First-principles data

Within r2SCAN+rVV10, Ca2CdSb2 (Cmc2_1) is found to have a V/N of 29.3 Å^3/atom. Experiment gives Ca2CdSb2 (Pnma) a volume of 29.25 Å³/atom (120 K, diffraction).
Within r2SCAN+D4, with independent particles, NbGaSi (I4_1/amd) is found to have a film extinction coefficient at 365 nm of 2.79 and a film refractive index at 365 nm of 3.94.
Hf4B4BiS (P-6m2) (spin-orbit: if heavy) was studied in the Boltzmann equation for a metal (r2SCAN, scaled by Ziman's formula, with PBEsol's spin-orbit correction), where its ρph(77 K) from Ziman's formula (r2SCAN, with any SOC correction) equals 3.75 μΩ·cm.
Within r2SCAN+rVV10, LaYSb2Te2 (P4mm) is found to have a V/N of 29.5 Å^3/atom.
ordered CsHg0.75Zn0.25In0.5Al0.5Te3 (C2/c) was studied in DFT (r2SCAN), where its shear modulus equals 9 GPa and its elastic modulus equals 24 GPa.
Within DFT (r2SCAN), KPbTiTaO6 (R3m) is found to have a density of 7.50 g cm⁻³, an E_compound − E_competing phases of 25 meV per atom and an atomization energy per atom of 6.05 eV atom⁻¹.
MnFeSi2 (P21) was studied in DFT (r2SCAN), where its formation energy equals -0.30 eV atom⁻¹.
Mg2VO3 (P-3m1) was studied in Boltzmann equation in r2SCAN+U, where its relative contribution of phonon coherences to the lattice thermal conductivity at 300 K (BTE, r2SCAN+U) equals 0.73 % and its r2SCAN+U average phonon linewidth-to-frequency ratio at 300 K equals 0.6 %.
Within DFT (r2SCAN), MgSnAsP (I2_12_12_1) is found to have a compression modulus of 58 GPa.
zinc silicate phase II was studied in G0W0 from r2SCAN, with spin-orbit coupling where it matters, averaged at 300 K, over all directions, where its avg. mh* at the G0W0 level equals 4.52 mₑ.
sodium niobate (Cmc2_1) was studied in r2SCANh, where its formation energy equals -2.67 eV atom⁻¹. As measured, NaNbO3 (orthorhombic, Pbcm) has a formation enthalpy of -1287 kJ/mol (298 K).
NiBeP (Pnma) was studied in DFT (r2SCAN), where its V/N equals 11.1 Å^3/atom.
Within r2SCAN+U, Fe3Ge2O8 (P21/c) is found to have a magnetic moment of 0.31 Bohr magnetons per atom.
Within DFT (r2SCAN), KBa2SrTi2Ta2O12 (P6_3/mmc) is found to have a shear modulus of 92 GPa and an elastic modulus of 232 GPa.
tin(II) tetrafluoroborate (Fm-3m) was studied in DFT (r2SCAN), where its ΔEQ(¹¹⁹Sn) equals 0.01 mm/s.
Within r2SCAN+U, Na2AgCu3O6 (C2/m) is found to have a V/N of 11.6 Å^3/atom.
Ca3YSi4 (Pmm2) was studied in DFT (r2SCAN) (remark: the magnetic order is undecided), where its largest site-resolved magnetic moment equals 0.14 μ_B, its saturation magnetization equals 0.05 T and its spin polarization ratio at the Fermi energy (absolute value) equals 13 %.
Within DFT (r2SCAN), ReIr (Pmma) is found to have a compression modulus of 402 GPa.
Gd6CoTe2 (P-62m) was studied in DFT (r2SCAN), where its shear modulus equals 25 GPa and its elastic modulus equals 64 GPa.
Within DFT (r2SCAN), scheelite-type HfSiO4 (I41/a) is found to have a highest zone-centre vibrational wavenumber excluding the longitudinal-optical (LO) shift of 900 1/cm, a phonon frequency ω of the strongest Raman-active mode with 120 < ω < 400 cm⁻¹ of 341 1/cm, a scattering efficiency S of the strongest band at Raman shifts from 120 to 400 cm⁻¹ of 17.5 10⁻⁹ per cm and steradian, an area of the most intense Raman band in the 120–400 cm⁻¹ range as a percentage of the full-spectrum area of 10 % and a total Raman scattering efficiency in the 120–400 cm⁻¹ range (excluding LO modes) of 36.9 10⁻⁹ per cm and steradian. In the lab, HfSiO4 (I41/amd) shows a highest zone-centre phonon of 1018 cm⁻¹ (Raman spectroscopy).
LiGeAsO5 (C2/m) was studied in hybrid DFT (HSE06), where its computed smallest direct gap equals 5.28 eV.
BaInP (Pnma) was studied in DFT (r2SCAN), where its compression modulus equals 30 GPa.
Al4(P2S6)3 (C2) was studied in HSE06+D3, where its magnetic moment equals 0.00 Bohr magnetons per atom.
Within DFT (r2SCAN), the (110) facet of Sr2Bi2ZnTi3O12 (Cmm2) (remark: perhaps lowered by a distortion) is found to have a specific surface energy of 0.99 J/m^2.
Within DFT (r2SCAN), the (10-10) facet of Fe8Sn (R-3) is found to have a specific surface energy of 2.06 J/m^2.
Within DFT (r2SCAN), GaP3N6 (I-42d) is found to have a LTC in the direction of easiest heat flow at 300 K from the phonon Boltzmann equation at the r2SCAN level of 38.81 W/(m K).
Within DFT (r2SCAN), TlPbTa3O7(TeO3)F2 (P2_12_12_1) (temperature: 300) is found to have a LTC in the direction of easiest heat flow at 300 K from the phonon Boltzmann equation at the r2SCAN level of 0.76 W/(m K), an average LTC at 300 K excluding isotope scattering, from r2SCAN Boltzmann transport calculations of 0.70 W/(m K), a 4-phonon to total scattering rate ratio for heat-carrying modes (phonon BTE, r2SCAN, 300 K) of 11.5 %, a phonon mean free path at 50% cumulative lattice thermal conductivity at 300 K (BTE, r2SCAN) of 1.0 nm, an aa component of the lattice thermal conductivity tensor at 300 K (BTE with r2SCAN force constants) of 0.62 W/(m K) and a r2SCAN lattice thermal conductivity κL in the b direction at 300 K from the phonon Boltzmann equation of 0.76 W/(m K).
The (221) facet of MnAg3 (Pm-3m) was studied in DFT (r2SCAN), where its specific surface energy equals 1.11 J/m^2.
CsNb3O8 (Cmcm) (temperature: 300) was studied in DFT (r2SCAN), where its LTC in the direction of easiest heat flow at 300 K from the phonon Boltzmann equation at the r2SCAN level equals 4.67 W/(m K), its average LTC at 300 K excluding isotope scattering, from r2SCAN Boltzmann transport calculations equals 2.55 W/(m K), its 4-phonon to total scattering rate ratio for heat-carrying modes (phonon BTE, r2SCAN, 300 K) equals 11.2 %, its phonon mean free path at 50% cumulative lattice thermal conductivity at 300 K (BTE, r2SCAN) equals 7.0 nm, its aa component of the lattice thermal conductivity tensor at 300 K (BTE with r2SCAN force constants) equals 4.67 W/(m K) and its r2SCAN lattice thermal conductivity κL in the b direction at 300 K from the phonon Boltzmann equation equals 1.00 W/(m K).
Within r2SCANh, of the electrons alone, at long wavelengths, Li3Ta3OS2F12 (P4/n) is found to have a refr. index of 1.609 and a birefringence of 0.373.
Within r2SCAN+U, Mg2W3O8 (P6_3mc) is found to have a shear modulus of 86 GPa and an elastic modulus of 224 GPa.
LiHg2InTe4 (I-4) (temperature: 300) was studied in Boltzmann equation in PET-MAD, on a structure that the potential relaxed and DFT didn't, where its coherence fraction κC/κL at 300 K (MLIP, BTE) equals 6.17 %, its four-phonon scattering fraction for heat-carrying phonons at 300 K (BTE, MLIP) equals 27.5 %, its Λ at κ_cum/κL = 0.5 (MLP-based phonon BTE, 300 K) equals 102.3 nm, its a-axis lattice thermal conductivity at 300 K (BTE, machine-learned potential) equals 1.04 W/(m K), its MLIP-based phonon thermal conductivity in the b direction at 300 K from Boltzmann transport theory equals 1.04 W/(m K) and its c-axis lattice thermal conductivity at 300 K from the Boltzmann transport equation with a machine-learned potential equals 0.95 W/(m K).